Simulation summary

RbCdCO3H [P-6m2] by vdW-DF-cx => volume 14.2 Å³ per atom
In5AlP6 [Pm], +0.75% biaxial strain in the (010) plane by MACE-MPA-0 (machine-learned potential) => volume 25.8 Å³ per atom
GaCdZn2Rh8Sc4 [I4/mmm] by GGA-PBEsol => volume 15.0 Å³ per atom
Zn8PbHgSe6Te4 [C2] by GGA-PBEsol => volume 26.4 Å³ per atom
MgTaRu2 [P4/mmm] by optPBE-vdW => volume 15.7 Å³ per atom
4H-GeC [P63mc], -3% uniaxial strain along [0001] by MACE-MPA-0 (machine-learned potential) => volume 12.1 Å³ per atom
Ga2Al5P6As [R3m] by GFN1-xTB (tight binding) => volume 21.8 Å³ per atom
ScBi2S4I [C2/m] by PET-MAD-S 1.6 (machine-learned potential) => volume 26.6 Å³ per atom
Al4Ag5 [P-1] by GGA-PBEsol => volume 16.1 Å³ per atom
VSe3 [Cmcm], at 1 GPa by rev-vdW-DF2 => volume 19.0 Å³ per atom
HfTiZr2O2 [P1], at 3 GPa by MACE-MPA-0 (machine-learned potential) => volume 14.8 Å³ per atom
InGa4Sb2As3 [Imm2] by r²SCAN => volume 26.3 Å³ per atom
Cd3Be2Se3Te2 [R3m], at 4 GPa by r²SCAN => volume 20.6 Å³ per atom
Ba3SrGe2O6 [P-3m1], +1% biaxial strain in the (10-10) plane by r²SCAN => volume 18.8 Å³ per atom
In3S4 [C2/m] by LDA => volume 22.1 Å³ per atom; vs experimental value: In3S4 (Fd-3m): volume 22.02 Å³/atom (diffraction)
C17H13F3O5S [P-1], at 0.5 GPa by r2SCAN+D3(BJ) => volume 9.7 Å³ per atom; vs experimental value: C17H13F3O5S (P-1) at ambient pressure: volume 10.85 Å³/atom (273 K, diffraction)
Fe3Si2 [R-3m], -2.25% biaxial strain in the (0001) plane by GGA-PBEsol => volume 11.7 Å³ per atom
CsCl-type CoSi [Pm-3m], -0.5% uniaxial strain along [111] by OFR2 => volume 10.4 Å³ per atom
ZnSc2LuN [P4/mmm] by GGA-PBEsol => volume 17.4 Å³ per atom
In2HgO4 [Fd-3m] by GGA-PBEsol => volume 14.2 Å³ per atom
Pd3TaTeSe7 [Pm], +1.2% uniaxial strain along [001] by HSE06+D3(BJ) => volume 20.4 Å³ per atom
cubic antiperovskite SnCa3O by r2SCAN+D3(BJ) => volume 22.1 Å³ per atom; vs experimental value: volume 22.59 Å³/atom (diffraction)
NbBaS3 [Pm-3m], +1.5% biaxial strain in the (001) plane by HSE06 => volume 23.3 Å³ per atom
FeCa2N2 [C2/m] by PET-OMat-S (machine-learned potential) (remark: not the ground state) => volume 15.4 Å³ per atom
Au2C2N2TeSe [P3m1] by MACE-MPA-0 (machine-learned potential) => volume 27.1 Å³ per atom
AlCo2Nb [P4/mmm] by r²SCAN => volume 12.6 Å³ per atom
BiMnRb [P4/nmm] by r²SCAN (remark: not the ground state) => volume 34.9 Å³ per atom
Sn2Pd5 [P4/mmm] by mBEEF => volume 17.0 Å³ per atom
Mo3W2Nb4 [P-3m1] by BEEF-vdW => volume 16.9 Å³ per atom
Ti3Te4 [R-3] by GGA-PBEsol => volume 27.0 Å³ per atom
ordered InAs0.4P0.4Sb0.2 [P1], P1 order with 67% unlike pairs by MACE-MPA-0 (machine-learned potential) => volume 29.4 Å³ per atom
W2BaO6 [P-31m] by GGA-PBEsol => volume 15.3 Å³ per atom